DFT results

crystal	space group	system	functional	remark	result	experimental value
Y6SiTe3S2	No. 12	neutral Y monovacancy (V(Y)) (site 2 of 2), 36-atom cell, chemical potentials of the pure elements	DFT-r2SCAN	-	formation enthalpy 2.11 eV	-
Ba5CaMg4 (101) surface	No. 123	film 12.7 angstroms in thickness	DFT-r2SCAN	-	surface energy σ 0.49 J m-2	-
beta-AgAlO2	-	Ir at the Ag position (Ir(Ag)), 1 out of 8	vdW-DF	doubtful: it includes the strain energy of another functional's geometry	substitution energy E_sub 2.91 eV	-
Hf3ZrAl2	No. 164	-	DFT-r2SCAN	-	computed energy gap 0.00 eV	-
TiHfCN	P4/mmm	(110) surface, 6.6 Å film	PET-OMAD-S (machine-learned potential)	-	surface energy σ 1.72 J m-2	-
HfZn2Ga2 (110) surface	No. 63	film 7.6 angstroms in thickness	DFT-r2SCAN	-	surface energy σ 1.54 J m-2	-
Ga5As4Sb	I-4m2	-	DD-r2SCANH+SOC	-	computed maximum bandgap in the neighbourhood of the Fermi energy 0.785 eV; computed ε(lowest unoccupied) − ε(highest occupied) 0.785 eV	-
GeO	No. 31	free-standing 2D crystal, 2-layer-thick film	DFT-HSE06	-	computed energy gap 2.73 eV	-
LuSc5IrO12	No. 1	-	DFT-PBEsol	-	ΔHf -3.01 eV per atom	-
ScGe2BiTe5	No. 160	Al at the Ge position (Al(Ge)) (site 1 of 2), with 12.5% aluminum	MS-PBEl	-	DOS within ~0.4 eV of EF 0.334 states/eV per atom	-
Ni3Sn2Sb2	No. 1	neutral Sb antisite on the Sn site (Sb(Sn)) (6-fold site), 35-atom cell, chemical potentials of the pure elements	r2SCAN+rVV10	doubtful: it includes the strain energy of another functional's geometry	formation enthalpy 0.24 eV	-
AuAg4In (100) surface	No. 12	film 4.3 angstroms in thickness	DFT-HSE06	-	computed energy gap 0.00 eV	-
YbMnSb2	No. 129	-	DFT-PBEsol	-	a-axis lattice constant 4.242 Å; lattice parameter c 9.967 Å	a = 4.322, c = 10.828 Å (tetragonal HfCuSi2 type, single crystal, 300 K, single-crystal X-ray diffraction)
MgSc2SnO6	No. 164	-	rigid-ion Morse (force field)	-	cell volume per atom 12.6 Å³/atom	-
HfZrN2O	I4mm	neutral N vacancy, 25-atom cell, from the pure elements	MACE-MPA-0 (machine-learned potential)	-	formation enthalpy 3.77 eV	-
In2Sn7 (10-10) surface	No. 162	film 14.8 angstroms in thickness	DFT-HSE06	doubtful: it includes the strain energy of another functional's geometry	surface energy σ 0.38 J m-2	-
BaCuBSe3 (100) surface	No. 12	film 10.3 angstroms in thickness	SevenNet-l3i5 (machine-learned potential)	-	surface energy σ 0.23 J m-2	-
Cs3Ag2Cl3Br2	I4/mmm	-	DFT-HSE06	-	ΔHf -1.47 eV per atom	-
ZrSe2	No. 166	-	r2SCAN+D3(BJ)	-	ΔHf -1.57 eV per atom	-
Ni7Ag2	No. 162	neutral Ni monovacancy (V(Ni)) (next to 6 Ag and 6 Ni), calculated in a cell of 27 atoms	DFT-HSE06	doubtful	total spin magnetic moment of the cell 17.52 μB	-
AlFe9Si6	No. 12	two widely spaced dopants	MACE-MPA-0 (machine-learned potential)	-	pairwise interaction energy ΔE_int (positive = repulsive) -0.020 eV	-
Pt3Ni4Al7	No. 123	Ga at the Al position (Ga(Al)) (site 4 of 4), with 3.57% gallium	DFT-r2SCAN	-	a-axis lattice constant 2.947 Å; lattice parameter c 20.79 Å; mean distance between the dopant and its 14 nearest neighbours 2.676 Å; volumetric strain based on volume per atom 0.070 %	-
RuNi2Cu	No. 187	-	r2SCAN+rVV10	-	DOS within ~0.4 eV of EF 1.118 states/eV per atom	-
In4N3As (11-20) surface	No. 156	film 5.5 angstroms in thickness	DFT-r2SCAN	-	electron affinity 4.68 eV	-